compound, symmetry, method, theoretical band gap E_g [eV], experiment
Ti3B4N, "R-3m, #166", DFT-r2SCAN, 0.0, -
Mg3ZrN2, "P-3m1, #164", DFT-r2SCAN, 0.0, -
NH4In2I3, P3m1, HSE06 with spin-orbit coupling, 2.3, -
Cd4Al6O12S, "I-43m, #217", DFT-HSE06, 4.4, -
Li4MgSeS2, "I-4m2, #119", DFT-HSE06, 4.1, -
RbKTeSe2, "Cm, #8", GW (G₀W₀@r2SCAN), 2.0, -
Cu6SnWSe8, "F-43m, #216", DFT-HSE06, 1.1, -
RbAsSe2, "P-1, #2", DD-r2SCANH with spin-orbit coupling, 2.5, -
YPO4, "I-42m, #121", DFT-r2SCAN, 5.6, "YPO4 (I41/amd): optical gap = 8.55 eV (powder, 7 K, exciton peak in VUV luminescence excitation spectrum)"
ilmenite-type LiAsO3, R-3, DFT-r2SCAN, 4.6, -
ice XI (H2O), -, DFT-HSE06, 7.3, "H2O (ice, P63/mmc): optical gap = 7.4 eV (ultraviolet absorption edge)"
YHS, "P-6m2, #187", DFT-HSE06, 2.5, -